We ran LAK on Pt2 Ta5 Ti1 in #115 and found that its DOS within ~0.2 eV of E_F is 0.737 states/eV per atom.
We ran DFT (LDA) on γ-Ge₃N₄ (under 2.5 GPa) and found that its relative permittivity ε_r (electronic contribution, averaged over directions) is 6.793, its static refractive index n(0) averaged over directions is 2.606 and its birefringence n_∥ − n_⊥ relative to the optic axis is 0.000. Experimentally, Ge3N4 (Fd-3m) at ambient pressure has a refractive index of 2.4 (Brillouin scattering combined with laser ultrasonics).
We ran SevenNet-0+D3(BJ) (machine-learned potential) on Mg3 O8 Si2 Zn1 in #8 and found that its cell volume per atom is 9 Å³/atom.
We ran DFT-r2SCAN on Ca1 In1 Ir1 Ti1 in #216 and found that its c44 is 33.52 GPa, its Hill-averaged Poisson ratio is 0.376, its polycrystalline longitudinal sound velocity is 4.331 km s⁻¹, its shear sound speed (polycrystalline) is 1.932 km s⁻¹ and its Debye temperature from elastic wave velocities is 246.3 K.
We ran DFT-PBEsol on wurtzite AlP in P63mc (+2% biaxial strain in the (0001) plane, other dimensions held) and found that its theoretical direct gap E_g,dir is 2.004 eV. When unstrained AlP (zincblende, F-43m) is measured, the smallest direct gap is 3.62 eV (300 K, excitonic gap, photoluminescence).
When Ca1 Y1 Zn4 in #216 is calculated with PET-OMat-S (machine-learned potential), the min. optical phonon freq. at Γ (imag. as negative) is 100.5 cm⁻¹.
When Al2Se2Te in I41md (-4.5% uniaxial strain along [100]) is calculated with DFT-r2SCAN (remark: without LO-TO splitting), the highest Γ-point phonon frequency is 441 cm⁻¹.
When Br1 Cl3 K1 Na2 Tl1 in #6 (-3% (001) biaxial strain) is calculated with r2SCAN+rVV10, the theoretical energy gap is 3.8 eV.
When GaAl3P3As in Pm is calculated with DFT-r2SCAN, the theoretical energy gap is 1.7 eV.
We ran HSE06+D3(BJ) on As4 O1 S3 in #1 (+1.5% (001) biaxial strain) and found that its cell volume per atom is 21 Å³/atom.
When Bi1 Li6 Sb1 in #123 is calculated with DFT-PBEsol, the frequency of the highest optical mode at Γ in the computed cell is 384.1 cm⁻¹ and the enthalpy of mixing ΔH_mix from the Fm3̄m end members Li₃Sb and Li₃Bi is 1.474 meV atom⁻¹.
When Cd6 S2 Se1 Te3 in #8 is calculated with BLYP (remark: doubtful: the gap is so narrow that the bands may be crossed or inverted), the theoretical direct gap E_g,dir is 0.133 eV.
When ordered HgS₀.₇₅Te₀.₂₅ in #31 is calculated with HISS+SOC, the cell volume per atom is 27 Å³/atom.
When In1 Ir1 Mg1 Zr1 in #216 is calculated with MACE-MPA-0+D3(BJ) (machine-learned potential), the cell volume per atom is 18 Å³/atom.
When MgCuPd2 in P4/mmm is calculated with MS1, the ΔE_f is -0.5 eV per atom.
We ran MACE-MPA-0 (machine-learned potential) on LuZr2N3 in I4/mmm and found that its cell volume per atom is 12 Å³/atom.
When TiGeP2O in Cc is calculated with CAM-B3LYP+SOC, the Debye temperature from elastic wave velocities is 293.7 K.
We ran DFT-HSE06 on Hf2V2N3 in I4/mmm and found that its DOS within ~0.2 eV of E_F is 0.394 states/eV per atom.
When Mo1 N3 Y1 in #63 is calculated with DD-r2SCANH, the theoretical energy gap is 1.7 eV.
We ran DFT-HSE06 on Ag2 Na4 O3 Rb2 S1 in #6 and found that its effective mass of electrons is 0.65 m₀.
When Ti2 W3 in #166 (+1% (0001) biaxial strain) is calculated with DFT-PBEsol (remark: without LO-TO splitting), the highest Γ-point phonon frequency is 272 cm⁻¹.
We ran DFT-PBEsol on Al2 As2 Ga1 In1 Sb2 in #8 (uniaxial [010] strain of +3.6%) and found that its cell volume per atom is 27 Å³/atom.
We ran DSH on Br1 Cd3 I2 P1 in #6 (uniaxial [010] strain of +1.5%) and found that its theoretical direct gap E_g,dir is 2.903 eV.
When Ca1 P1 Zn1 in #12 is calculated with DFT-PBEsol, the arithmetic mean of the Voigt and Reuss shear moduli is 32.04 GPa, the polycrystalline Young's modulus (Hill) is 82.27 GPa, the Hill-averaged Poisson ratio is 0.284, the polycrystalline longitudinal sound velocity is 5.367 km s⁻¹ and the shear sound speed (polycrystalline) is 2.948 km s⁻¹.